First-principles data

When Al2SiO5 (Pnma) is measured, the band gap is 9.1 eV (single crystal, XPS valence edge plus core-level electron energy loss onset). At the HSE06@PBE level, Al2SiO5 (Cmcm) shows a computed minimum direct energy gap of 7.256 eV.
Experiment gives unstrained NiSi (Pnma) a volume of 12.10 Å³/atom (diffraction). According to GFN1-xTB (tight binding), MnP-type nickel monosilicide (Pnma) (-1% [010] uniaxial strain) (remark: doubtful: it relaxed to a cell whose proportions differ from the given one's by over 8%) has a volume per atom of 13.9 Å³/atom.
As measured, MnP4 (P-1) has a = 5.861, b = 5.104, c = 5.836 Å (diffraction, on the paper's own axes) and a density of 4.065 g/cm³ (triclinic 2-layer (2L), 298 K, X-ray density). According to DFT-PBEsol, 2-manganese tetraphosphide has a lattice parameter a of 5.060 Å, a cell length b of 5.770 Å, a c of 5.804 Å, a crystallographic density D_x of 4.193 g/cm3 and an avg. NN distance r_NN of 2.198 Å.
According to PET-MAD-S 1.6 (machine-learned potential), ZnMgSe2 (P3m1) (+1.6% (0001) biaxial strain) has a volume per atom of 25.1 Å³/atom.